| formula | symmetry | measured | method | remark | elastic stiffness constant C33 [GPa] | elastic stiffness constant C44 [GPa] | elastic stiffness constant C66 [GPa] |
|---|---|---|---|---|---|---|---|
| tetragonal zinc fluoride | - | C33 = 192.2 GPa, C44 = 39.5 GPa, C66 = 80.7 GPa | LAK | - | 206 | 35.8 | 78.4 |
| Ba4Ru3O10 (barium ruthenium oxide) | Cmce, #64 | - | r2SCAN+rVV10 | - | 173 | 52.8 | 46.7 |
| hexagonal diiron phosphide | - | - | r2SCAN+rVV10 | - | 351 | 132 | 118 |
| diamond-cubic Ge | Fd-3m | C44 = 67.1 GPa (diamond structure) | B3LYP | - | 114 | 63.4 | 63.4 |
| L12 FeNi3 | Pm-3m, #221 | C44 = 124 GPa (298 K) | RPBE | - | 253 | 122 | 122 |
| HoMnO3 (holmium manganite) | P6_3cm, #185 | - | B3LYP | - | 330 | 105 | 63.8 |
| gadolinium orthoferrite (GdFeO3) | - | - | r2SCAN+rVV10 | - | 299 | 92.0 | 116 |
| hcp rhenium | - | C33 = 682.7 GPa (single crystal, 298 K), C44 = 161 GPa (single crystal), C66 = 171.4 GPa (hexagonal, single crystal, 298 K) | optB86b-vdW | - | 690 | 160 | 177 |
| alpha-calcium fluoride | - | C44 = 33.7 GPa (cubic, single crystal), C66 = 33.8 GPa (fluorite, single crystal) | vdW-DF-cx | - | 162 | 32.1 | 32.1 |
| Cu6Sn5 | C2/c | - | r2SCAN0 | - | 162 | 55.3 | 57.8 |
| orthorhombic cobalt monophosphide | - | - | RPBE | - | 305 | 109 | 108 |
| Cs2W3O9(TeO3) | P6_3, #173 | - | LDA | - | 64.6 | 20.4 | 57.4 |
| brownmillerite dicalcium ferrite | - | - | PBE0 | - | 230 | 71.8 | 68.4 |
| cubic niobium carbide | - | C44 = 150 GPa (rock salt, single crystal) | LAK | - | 653 | 182 | 182 |
| NaCl-type strontium selenide | - | - | MS2 | - | 107 | 22.6 | 22.6 |
| zircon (ZrSiO4) | - | C33 = 490 GPa (zircon, single crystal, nonmetamict), C44 = 113.3 GPa (zircon), C66 = 48.5 GPa (zircon, single crystal, nonmetamict) | HSE06+D3 | - | 503 | 114 | 49.1 |
| hcp terbium | - | C33 = 74.4 GPa (hexagonal, single crystal, 298 K), C44 = 21.6 GPa (295 K, measured values compiled by Hearmon) | rev-vdW-DF2 | - | 85.8 | 21.7 | 25.2 |
| GaV4S8 (gallium vanadium sulfide) | F-43m, #216 | - | SCAN | - | 138 | 54.8 | 54.8 |
| CoSb3 (cobalt triantimonide) | Im-3, #204 | - | BLYP | - | 148 | 44.1 | 44.1 |
| rutile titanium dioxide | - | C33 = 480 GPa, C44 = 124 GPa, C66 = 194 GPa (rutile, single crystal, 293 K) | rVV10 | - | 466 | 115 | 215 |
| α-MoSi2 | I4/mmm | C33 = 514.5 GPa, C44 = 207 GPa (C11b, single crystal, 0 K values), C66 = 193.6 GPa | HSE06+D3 | - | 618 | 246 | 239 |
| Co3Al2Si3O12 | Ia-3d, #230 | - | PBE+D3 | D3 may have made this false | 293 | 84.5 | 84.5 |
| Ta4AlC3 MAX phase | - | - | LAK | - | 394 | 184 | 151 |
| hcp holmium | P6_3/mmc, #194 | C33 = 80.15 GPa (α, hcp, single crystal, 300 K, adiabatic), C44 = 25.9 GPa (single crystal) | rVV10 | - | 90.6 | 26.9 | 27.4 |